[HSE06+D3] carbon diselenide (CSe2) (P4_2/mnm, tetragonal), under 4 GPa pressure: average volume per atom = 23.5 Å³ per atom
[PET-OMat-S (machine-learned potential)] CaIrAlSn (Cmc2_1, orthorhombic), under 2 GPa pressure: average volume per atom = 20.6 Å³ per atom
[MACE-MPA-0 (machine-learned potential)] HfReIr2Co2Al2 (P-4m2, tetragonal): average volume per atom = 14.2 Å³ per atom
[MACE-MPA-0 (machine-learned potential)] U3O8 (Cmmm), started as C222: average volume per atom = 15.5 Å³ per atom; vs observed: U3O8 (C222): volume = 15.08 Å³/atom (diffraction)
[GGA-PBEsol] LiCd2AlTe4 (I-42m, tetragonal): average volume per atom = 31.8 Å³ per atom
[MACE-MPA-0 (machine-learned potential)] BaSr3O3 (Imm2), -1% biaxial strain in the (001) plane: average volume per atom = 28.7 Å³ per atom
[r²SCAN] MnNi5 (P-62m), -0.75% biaxial strain in the (0001) plane: average volume per atom = 10.9 Å³ per atom
[r²SCAN+rVV10] molybdic oxide (MoO3) (Cmcm, orthorhombic), +2% [100] uniaxial strain: average volume per atom = 12.4 Å³ per atom; vs observed: unstrained MoO3 (Pnma): volume = 12.68 Å³/atom (diffraction)
[GGA-PBEsol] FeO2I (C2/m, monoclinic): average volume per atom = 13.9 Å³ per atom
[HISS] Au3Cu (Pmmn): average volume per atom = 16.3 Å³ per atom; vs observed: Au3Cu (Pm-3m): volume = 15.58 Å³/atom (diffraction)
[GGA-PBEsol] ScTa2Ga4 (I4/mmm, tetragonal), biaxial ε∥ = +0.75%, (001) plane: average volume per atom = 17.1 Å³ per atom
[r²SCAN] SrPd4O8 (R-3m): average volume per atom = 15.1 Å³ per atom
[MACE-MPA-0 (machine-learned potential)] LiInSi (F-43m): average volume per atom = 20.4 Å³ per atom
[GGA-PBEsol] Sc3TiO2 (P6_3/mmc, hexagonal), under 6 GPa pressure: average volume per atom = 13.4 Å³ per atom
[LDA] KAgCl3 (R-3c), -1.6% biaxial strain in the (0001) plane: average volume per atom = 23.3 Å³ per atom
[r²SCAN] Mg2LaTaO6 (R3, rhombohedral): average volume per atom = 12.0 Å³ per atom